DFT results

* Na<sub>2</sub>TaNbO<sub>6</sub> (#146), +2% biaxial strain in the (0001) plane, other dimensions held: GGA-PBEsol average nearest-neighbor distance ⟨d<sub>NN</sub>⟩ 2.046 Å, d<sub>min</sub>(Ta–first shell) 1.927 Å, d<sub>max</sub> from Ta to its first coordination shell 2.077 Å
* WO<sub>3</sub> (#113), +0.5% uniaxial strain along [110]: r²SCAN atomic volume 14.0 Å^3/atom; vs experiment: unstrained WO3 (P21/c): volume 13.22 Å³/atom (diffraction)